DFT results

formula & symmetry & system & method & result & experiment \\
\hline
soda niter (NaNO3) & - & - & PET-OMAD-S (machine-learned potential) & isotropic shear modulus μ (Hill approximation) 15.28 GPa; polycrystalline Young's modulus (Hill) 38.85 GPa; C11 60.12 GPa; C12 21.47 GPa; C13 17.33 GPa; C33 33.73 GPa & shear modulus = 12 GPa (nitratine, single crystal, 298 K, isotropic average), C11 = 56.81 GPa (ultrasonic), C12 = 18.9 GPa (nitratine, single crystal, 298 K), C13 = 17.96 GPa (ultrasonic), C33 = 32.84 GPa (ultrasonic) \\
SiGe & P-3m1 & +1.2% [0001] uniaxial strain & PBEsol & isotropic shear modulus μ (Hill approximation) 52.86 GPa; polycrystalline Young's modulus (Hill) 129.3 GPa; C11 157.9 GPa; C12 47.37 GPa; C13 28.37 GPa; C33 177.4 GPa & - \\
SrGaSiH & P3m1 & -1% biaxial strain in the (0001) plane & PBEsol & isotropic shear modulus μ (Hill approximation) 46.35 GPa; polycrystalline Young's modulus (Hill) 110.3 GPa; C11 164.5 GPa; C12 42.44 GPa; C13 26.26 GPa; C33 68.38 GPa & - \\
diamond-cubic Ge & Fd-3m & at 1.5 GPa & PBEsol & isotropic shear modulus μ (Hill approximation) 49.71 GPa; polycrystalline Young's modulus (Hill) 122.0 GPa; C11 122.7 GPa; C12 50.49 GPa; C44 61.57 GPa; Poisson's ratio (Voigt–Reuss–Hill average) 0.227 & Ge (Fd-3m): shear modulus = 54.5 GPa (isotropic aggregate from single-crystal data); Ge (Fd-3m) at ambient pressure: Young's modulus = 128 GPa, C11 = 129.2 GPa (single crystal, 293 K, ultrasonic), C12 = 48.2 GPa (single crystal); Ge (diamond cubic, Fd-3m) at ambient pressure: Poisson's ratio = 0.278 (125 to 375 K); Ge (diamond structure, Fd-3m) at ambient pressure: C44 = 67.1 GPa \\
rock-salt CsBr & Fm-3m & - & PBEsol & isotropic shear modulus μ (Hill approximation) 5.70 GPa; polycrystalline Young's modulus (Hill) 14.87 GPa; C11 30.10 GPa; C12 3.88 GPa; C44 3.01 GPa & CsBr (Pm-3m): shear modulus = 8.8 GPa, Young's modulus = 22.7 GPa (polycrystal, 260 K, Hill average computed from single-crystal elastic constants) \\
MgCdTe2 & P-4m2 & - & PET-OMAD-S (machine-learned potential) & isotropic shear modulus μ (Hill approximation) 11.11 GPa; polycrystalline Young's modulus (Hill) 30.35 GPa; maximum phonon frequency at Γ (simulation cell) 251.5 1/cm; alloy formation enthalpy from the F-43m parent compounds CdTe and MgTe 4.381 meV per atom; Poisson's ratio (Voigt–Reuss–Hill average) 0.366; polycrystalline longitudinal sound velocity 3.302 km s⁻¹ & - \\
AlBNAs & R3m & - & PBEsol & isotropic shear modulus μ (Hill approximation) 104.1 GPa; polycrystalline Young's modulus (Hill) 254.4 GPa; C11 338.7 GPa; C12 71.87 GPa; C13 50.09 GPa & - \\
Li & Im-3m & pressure: 3 GPa & PET-OMAD-S (machine-learned potential) & isotropic shear modulus μ (Hill approximation) 3.66 GPa; polycrystalline Young's modulus (Hill) 10.41 GPa; C11 22.41 GPa; C12 21.85 GPa; C44 10.89 GPa; Poisson's ratio (Voigt–Reuss–Hill average) 0.421 & Li (Im-3m) at ambient pressure: C12 = 11.2 GPa (298 K, EBSD-coupled nanoindentation), C44 = 9.6 GPa (single crystal); Li (bcc, Im-3m) at ambient pressure: shear modulus = 4.3 GPa, Young's modulus = 11.5 GPa, C11 = 13.5 GPa (298 K), Poisson's ratio = 0.359 \\
cubic BAs & - & +1.6% [001] uniaxial strain & PBEsol & isotropic shear modulus μ (Hill approximation) 127.0 GPa; polycrystalline Young's modulus (Hill) 290.1 GPa; strain-induced change in total energy 2.663 meV per atom; uniaxial normal stress (compression negative) 3.993 GPa; Poisson's ratio (Voigt–Reuss–Hill average) 0.141 & unstrained BAs (cubic, F-43m): Young's modulus = 388 GPa (single crystal), Poisson's ratio = 0.22; unstrained BAs (zincblende, F-43m): shear modulus = 128 GPa (single crystal, averaged) \\
Hf3TiH8 & I4/mmm & - & PET-OMAD-S (machine-learned potential) & isotropic shear modulus μ (Hill approximation) 18.94 GPa; polycrystalline Young's modulus (Hill) 54.30 GPa; C11 160.8 GPa; C12 136.6 GPa; C13 128.2 GPa; C33 135.8 GPa & - \\
Na2Te & Fm-3m & - & LDA & isotropic shear modulus μ (Hill approximation) 12.77 GPa; polycrystalline Young's modulus (Hill) 32.47 GPa; C11 38.56 GPa; C12 16.15 GPa; C44 13.94 GPa; maximum phonon frequency at Γ (simulation cell) 215.9 1/cm & - \\
B2 ZrOs & - & - & PET-MAD-S 1.6 (machine-learned potential) & isotropic shear modulus μ (Hill approximation) 75.07 GPa; polycrystalline Young's modulus (Hill) 196.8 GPa; C11 327.0 GPa; C12 96.94 GPa; C44 56.03 GPa; Poisson's ratio (Voigt–Reuss–Hill average) 0.311 & - \\
PdZnF6 & R-3 & - & PET-OMAD-S (machine-learned potential) & isotropic shear modulus μ (Hill approximation) 26.67 GPa; polycrystalline Young's modulus (Hill) 64.13 GPa; C11 60.52 GPa; C12 3.53 GPa; C13 34.86 GPa; C33 91.50 GPa & - \\
L12 LuAl3 & - & - & PET-OMat-S (machine-learned potential) & isotropic shear modulus μ (Hill approximation) 62.57 GPa; polycrystalline Young's modulus (Hill) 148.5 GPa; C11 162.4 GPa; C12 37.35 GPa; C44 62.59 GPa; Poisson's ratio (Voigt–Reuss–Hill average) 0.187 & - \\
tetragonal PbTiO3 & - & (001) biaxial strain, ε = +1.6% & PBEsol & isotropic shear modulus μ (Hill approximation) 47.65 GPa; polycrystalline Young's modulus (Hill) 122.3 GPa; C11 239.1 GPa; C12 96.71 GPa; C13 70.99 GPa & unstrained PbTiO3 (P4mm): Young's modulus = 81 GPa (298 K), C11 = 235 GPa (single crystal, Brillouin scattering); unstrained PbTiO3 (tetragonal, P4mm): C12 = 90 GPa, C13 = 70 GPa \\
AlBNP & P3m1 & -1% [1-100] uniaxial strain & PBEsol & isotropic shear modulus μ (Hill approximation) 115.4 GPa; polycrystalline Young's modulus (Hill) 284.1 GPa; strain-induced change in total energy 1.248 meV per atom; uniaxial normal stress (compression negative) -3.444 GPa; Poisson's ratio (Voigt–Reuss–Hill average) 0.231 & - \\
CaH2 & Fm-3m & - & LDA & isotropic shear modulus μ (Hill approximation) 34.42 GPa; polycrystalline Young's modulus (Hill) 84.08 GPa; C11 100.1 GPa; C12 25.46 GPa; C44 32.61 GPa; Poisson's ratio (Voigt–Reuss–Hill average) 0.222 & - \\
rock-salt LiBr & Fm-3m & - & PBEsol & isotropic shear modulus μ (Hill approximation) 19.13 GPa; polycrystalline Young's modulus (Hill) 47.04 GPa; C11 52.97 GPa; C12 17.00 GPa; C44 19.94 GPa; maximum phonon frequency at Γ (simulation cell) 205.9 1/cm & shear modulus = 15.02 GPa (NaCl structure, polycrystal, 298 K, Voigt-Reuss-Hill average of single-crystal constants, from single-crystal elastic constants), Young's modulus = 37.67 GPa (NaCl structure, polycrystal, 298 K, Voigt-Reuss-Hill average of single-crystal constants, from single-crystal elastic constants), C11 = 39.4 GPa (rocksalt), C12 = 18.8 GPa (single crystal, 298 K), C44 = 19.1 GPa (rock salt, single crystal) \\
InAl2N3 & P3m1 & - & PBEsol & isotropic shear modulus μ (Hill approximation) 85.22 GPa; polycrystalline Young's modulus (Hill) 219.6 GPa; C11 306.9 GPa; C12 107.2 GPa; C13 88.24 GPa & - \\
WIr2Ti & P4/mmm & - & PET-MAD-S 1.6 (machine-learned potential) & isotropic shear modulus μ (Hill approximation) 92.56 GPa; polycrystalline Young's modulus (Hill) 245.4 GPa; C11 414.6 GPa; C12 138.7 GPa; C13 145.4 GPa; C33 421.7 GPa & - \\
MgAg & R-3m & - & PET-OMAD-S (machine-learned potential) & isotropic shear modulus μ (Hill approximation) 27.13 GPa; polycrystalline Young's modulus (Hill) 71.72 GPa; C11 80.30 GPa; C12 60.40 GPa; C44 51.65 GPa; Poisson's ratio (Voigt–Reuss–Hill average) 0.322 & - \\
YScGaN3 & P3m1 & - & PBEsol & isotropic shear modulus μ (Hill approximation) 81.13 GPa; polycrystalline Young's modulus (Hill) 213.8 GPa; C11 348.6 GPa; C12 140.6 GPa; C13 100.7 GPa & - \\
Zr3TiN4 & Pm-3m & - & PET-OMAD-S (machine-learned potential) & isotropic shear modulus μ (Hill approximation) 135.4 GPa; polycrystalline Young's modulus (Hill) 342.0 GPa; maximum phonon frequency at Γ (simulation cell) 528.3 1/cm; alloy formation enthalpy from the Fm-3m parent compounds TiN and ZrN 51.50 meV per atom; Poisson's ratio (Voigt–Reuss–Hill average) 0.263; polycrystalline longitudinal sound velocity 7.774 km s⁻¹ & - \\
LaAuGa & P63/mmc & - & PET-OMat-S (machine-learned potential) & isotropic shear modulus μ (Hill approximation) 24.35 GPa; polycrystalline Young's modulus (Hill) 65.07 GPa; Poisson's ratio (Voigt–Reuss–Hill average) 0.336; polycrystalline longitudinal sound velocity 3.242 km s⁻¹; transverse wave speed cT in a polycrystalline solid 1.612 km s⁻¹; elastic Debye temperature θD 186.8 K & - \\